Calculated properties

| compound | space group | system | method | remark | volume [Å³/atom] | experiment |
|---|---|---|---|---|---|---|
| Ni2AuZn | I4/mmm, #139 | -1.5% biaxial strain in the (001) plane | r2SCAN meta-GGA | - | 12.8 | - |
| Ni5Cu | P-6m2, #187 | -1.5% biaxial strain in the (0001) plane | SevenNet-l3i5 (machine-learned potential) | - | 10.7 | - |
| ordered PtSe1.2Te0.8 | P-3m1, #164 | +1.5% uniaxial strain along [1-100] | rVV10 | - | 23.6 | - |
| Zr2Ni12Si7 | P-3, #147 | -3.6% biaxial strain in the (11-20) plane | HSE06 hybrid DFT | - | 11.7 | - |
| B7AlAs2Sb6 | Pm, #6 | - | r2SCAN meta-GGA | - | 18.3 | - |
| Ag2SnS2Te | Cmc2_1, #36 | - | r2SCAN meta-GGA | - | 27.2 | - |
| manganese dihydride | I4/mmm, #139 | at 5 GPa | DFT (PBEsol) | not the ground state | 5.5 | - |
| LaZnAl | P6_3mc, #186 | - | DFT (PBEsol) | - | 23.0 | - |
| HgAsP | P3m1, #156 | - | vdW-DF3-opt1 | - | 24.5 | - |
| Ta2Cr | I4/mmm, #139 | -0.5% uniaxial strain along [110] | MACE-MPA-0 (machine-learned potential) | - | 16.0 | - |
| chromium(II) sulfide | P6_3/mmc, #194 | - | DFT-LDA | - | 12.2 | volume = 14.81 Å³/atom (diffraction) |
| Co2Ga2Sn | P-3m1, #164 | - | DFT-LDA | - | 14.2 | - |
| Ir5Ni | Pm | at 4 GPa | DFT (PBEsol) | - | 13.5 | - |
| Sc2ZnSb4 | P-4m2, #115 | - | DFT (PBEsol) | - | 23.4 | - |
| Al2Ti2O7 | C2/c | at 6 GPa | rigid-ion Morse (force field) | - | 11.2 | - |
| Pb3Bi4 | P-43m, #215 | at 2 GPa | SevenNet-0 (machine-learned potential) | - | 38.3 | - |
| CsHgAlCl6 | P312, #149 | - | HSE06 hybrid DFT | - | 32.6 | - |
| ordered Ga0.5Al0.5Se | I4/mcm, #140 | +1% biaxial strain in the (001) plane | SCAN+rVV10 | - | 23.7 | - |
| epsilon1-copper germanide | - | +2.4% uniaxial strain along [010] | DFT (PBEsol) | - | 12.3 | - |
| W2AlC | P6_3/mmc, #194 | - | vdW-DF3-opt1 | - | 13.2 | - |
| Ta2W3 | R-3m, #166 | -3% uniaxial strain along [0001] | r2SCAN-L | - | 16.6 | - |
| V3Nb5 | P4/mmm | - | DFT (PBEsol) | - | 15.8 | - |
| ScHf2Ru9 | R-3m | - | DFT (PBEsol) | - | 15.7 | - |
| Li2HCl | R-3m, #166 | +3% biaxial strain in the (0001) plane | WC | - | 13.6 | - |
| Pt5Ag3 | Amm2, #38 | -1% biaxial strain in the (001) plane | EAM (force field) | - | 15.2 | - |
| PtPd2Zn6 | C2/m, #12 | - | HSE06 hybrid DFT | - | 14.3 | - |
| V4Pt | Fmmm, #69 | at 12 GPa | HISS | - | 12.8 | - |
| Co2Sn3 | P-3m1 | - | OFR2 | - | 17.3 | - |
| C7H8O2Te | P-1, #2 | - | r2SCAN+D3(BJ)-ATM | - | 10.7 | - |
| SnSeO | P31 | -0.5% biaxial strain in the (0001) plane | DFT (PBEsol) | - | 24.3 | - |
| SnTi3C2Se2 | P3m1, #156 | - | PET-OMat-S (machine-learned potential) | - | 15.9 | - |
| AgGaSO | P1 | P1 order with 55% unlike pairs | r2SCAN meta-GGA | doubtful: a label or description may not fit the structure that was computed | 17.1 | - |